Computed values

DFT-r2SCAN predicts that CaEuReH6 (space group No. 216) has a local magnetic moment on Eu of 6.49 Bohr magnetons and a local magnetic moment on Re of -0.23 Bohr magnetons.
r²SCAN+U gives CuNiAuO4 (space group No. 74) a local magnetic moment on Cu of -0.13 Bohr magnetons, a local magnetic moment on Ni of 1.65 Bohr magnetons and a local magnetic moment on Au of 0.08 Bohr magnetons.
DFT-r2SCAN gives Co4Ni2Ir3 (space group C2/m) a local magnetic moment on Ni of 0.75 Bohr magnetons.
r²SCAN+U+rVV10 predicts that RbScVBr6 (space group No. 163) has a local magnetic moment on V of 2.58 Bohr magnetons.
r²SCAN+rVV10 gives C14H22Cl4N2NiO10 (space group P-1) a local magnetic moment on Ni of 1.69 Bohr magnetons.
DFT-r2SCAN predicts that HfAgAu (space group No. 107) has a local magnetic moment on Hf of 0.16 Bohr magnetons.
DFT-r2SCAN predicts that TaNi2Pt8 (space group No. 12) has a local magnetic moment on Ta of -0.06 Bohr magnetons and a local magnetic moment on Ni of 0.95 Bohr magnetons.
DFT-r2SCAN predicts that Rb4NaZn3F12 (space group Im-3m) has a local magnetic moment on Zn of 0.12 Bohr magnetons.
DFT-r2SCAN predicts that BaCa6Mg2 (space group C2/m) has a local magnetic moment on Ba of 0.09 Bohr magnetons.
DFT-r2SCAN predicts that YFeNiP2 (space group No. 119) has a local magnetic moment on Fe of 1.65 Bohr magnetons and a local magnetic moment on Ni of 0.24 Bohr magnetons.
DFT-r2SCAN predicts that Mn6AlSi (space group No. 123) has a local magnetic moment on Al of -0.08 Bohr magnetons and a local magnetic moment on Si of -0.09 Bohr magnetons.
r²SCAN+rVV10 predicts that TlAuNpTe3 (space group No. 11) has a local magnetic moment on Au of -0.04 Bohr magnetons and a local magnetic moment on Np of 3.53 Bohr magnetons.
DFT-r2SCAN gives SrCoNiAs2 (space group No. 119) a local magnetic moment on Co of 1.37 Bohr magnetons and a local magnetic moment on Ni of 0.30 Bohr magnetons.
DFT-r2SCAN predicts that Zr2VFe3 (space group No. 166) has a local magnetic moment on Zr of -0.41 Bohr magnetons, a local magnetic moment on V of -1.37 Bohr magnetons and a local magnetic moment on Fe of 2.44 Bohr magnetons.
DFT-r2SCAN predicts that EuCuScSeS2 (space group No. 63) has a local magnetic moment on Eu of 6.83 Bohr magnetons and a local magnetic moment on Sc of 0.04 Bohr magnetons.
r²SCAN+U predicts that MnGaRuO6 (space group No. 102) has a local magnetic moment on Mn of 2.55 Bohr magnetons and a local magnetic moment on Ru of -1.50 Bohr magnetons.
DFT-r2SCAN gives Ni15RhZn4 (space group No. 123) a local magnetic moment on Rh of 0.80 Bohr magnetons.
DFT-r2SCAN gives CuMn2GeS4 (space group No. 121) a local magnetic moment on Mn of 4.12 Bohr magnetons, a local magnetic moment on Ge of -0.09 Bohr magnetons and a local magnetic moment on S of -0.03 Bohr magnetons.
DFT-r2SCAN predicts that Nb2MoCo (space group No. 123) has a local magnetic moment on Mo of -0.07 Bohr magnetons and a local magnetic moment on Co of 1.61 Bohr magnetons.
DFT-r2SCAN predicts that CoNi2Zn (space group No. 47) has a local magnetic moment on Co of 2.02 Bohr magnetons and a local magnetic moment on Ni of 0.51 Bohr magnetons.
r²SCAN+rVV10 gives NaCl-type NpSb a local magnetic moment on Np of 3.78 Bohr magnetons and a local magnetic moment on Sb of -0.12 Bohr magnetons. When NpSb (Fm-3m) is measured, the ordered moment is 2.5 μB (polycrystal, for Np).
r²SCAN+rVV10 gives RuICl2 (space group No. 63) a local magnetic moment on Ru of 0.15 Bohr magnetons and a local magnetic moment on I of 0.03 Bohr magnetons.
r²SCAN+rVV10 predicts that CuH2C10O4F12 (space group P-1) has a local magnetic moment on Cu of 0.66 Bohr magnetons.
r²SCAN+U predicts that CdInNpBr6 (space group P-31c) has a local magnetic moment on Np of 3.78 Bohr magnetons.